Simulation summary

Within DFT (r2SCAN), tetragonal intermetallic AlCu [P4/mmm, tetragonal] (+2.25% biaxial strain parallel to (001)) is found to have a cell volume per atom of 13.1 Å^3/atom. Experimentally, unstrained AlCu (C2/m) has a volume of 14.03 Å³/atom (diffraction).
Within PET-OMat-S (machine-learned potential), orthorhombic gallium aluminum indium antimonide (Ga2AlInSb4) [Pmm2, orthorhombic] (+1.5% [010] uniaxial strain) is found to have a cell volume per atom of 31.9 Å^3/atom.
Within DFT (r2SCAN), AuAg2NiIn [R3m] is found to have a cell volume per atom of 17.0 Å^3/atom.
Within DFT (PBEsol), orthorhombic magnesium zinc mercury telluride (MgZnHgTe3) [Imm2, orthorhombic] (-1% biaxial strain parallel to (001)) is found to have a cell volume per atom of 31.6 Å^3/atom.
Within DFT (PBEsol), wurtzite indium nitride [P63mc, hexagonal] (+2% biaxial strain parallel to (10-10)) is found to have a cell volume per atom of 15.8 Å^3/atom. Experimentally, unstrained InN (P63mc) has a volume of 15.39 Å³/atom (diffraction).
Within MEAM (force field), orthorhombic intermetallic Fe4Co3Ni [Cmmm, orthorhombic] (-1.5% [010] uniaxial strain) is found to have a cell volume per atom of 11.6 Å^3/atom.
trigonal Lu2O2S (lutetium oxysulfide) [P-3m1, trigonal] was studied in DFT (PBEsol), where its cell volume per atom equals 15.1 Å^3/atom.
PdTe2 [P-3m1] (+2% biaxial strain in the (0001) plane) was studied in DFT (PBE), where its cell volume per atom equals 25.6 Å^3/atom. In the lab, unstrained PdTe2 (P-3m1) shows a volume of 23.90 Å³/atom (113 K, diffraction).
Within MACE-MPA-0 (machine-learned potential), CdZnSnO4 [Imma] (-4.5% uniaxial strain along [100]) is found to have a cell volume per atom of 13.1 Å^3/atom.
Cs2LiFe3F12 [C2/m] was studied in PBE+U, where its cell volume per atom equals 16.2 Å^3/atom.
Within rVV10, trigonal MgGe2SnO5 [P3m1, trigonal] is found to have a cell volume per atom of 15.1 Å^3/atom.
CsCl-type LaHg [Pm-3m, cubic] was studied in DFT (PBEsol), where its cell volume per atom equals 28.3 Å^3/atom. Measurements on it find a volume of 28.85 Å³/atom (diffraction).